α-AlH₃, P = 1.5 GPa / GGA-PBEsol (remark: without LO-TO splitting) / highest-frequency Γ mode without LO–TO splitting: 1943 1/cm
SrZnSbF (P4/nmm) / PET-OMAD-S (machine-learned potential) (remark: without LO-TO splitting) / highest-frequency Γ mode without LO–TO splitting: 254 1/cm
SrSi₂ (P6/mmm) / MACE-MPA-0 (machine-learned potential) (remark: without LO-TO splitting) / highest-frequency Γ mode without LO–TO splitting: 289 1/cm
zinc-blende GaP (F-43m), -2% biaxial strain in the (111) plane / GGA-PBEsol (remark: without LO-TO splitting) / highest-frequency Γ mode without LO–TO splitting: 373 1/cm; vs expt.: unstrained GaP (zinc blende, F-43m): highest zone-centre phonon 367 cm⁻¹ (Raman spectroscopy)